Compound  Symmetry  Theory  V/N [A^3/atom]  measured
Ba(VO)2(AsO4)2  Cc  r2SCAN+U  13  -
spinel Y2CdSe4  -  r2SCAN meta-GGA  29  -
Pb8Ti7VO24  Pm-3m, no. 221  HSE06 hybrid DFT  12  -
LaPtTlH2  P63/mmc  r2SCAN meta-GGA  16  -
BaGeTeO6  P-6c2, no. 188  r2SCAN+rVV10  14  -
Y5Fe2Te2  Cmcm, no. 63  r2SCAN meta-GGA  26  volume 25.20 Å³/atom (diffraction)
Pr3TlN  Pm-3m, no. 221  r2SCAN meta-GGA  26  -
ZrPt3  P63/mmc, no. 194  r2SCAN meta-GGA  16  ZrPt3 (Pm-3m): volume 15.88 Å³/atom (diffraction)
Fe3CoGa  R-3m  r2SCAN+rVV10  12  -
AuScO2  P63/mmc, no. 194  r2SCAN meta-GGA  14  -
zincblende boron monoarsenide  -  r2SCAN+rVV10  14  volume 13.63 Å³/atom (diffraction)
HgCd4O5  I4/m, no. 87  r2SCAN meta-GGA  13  -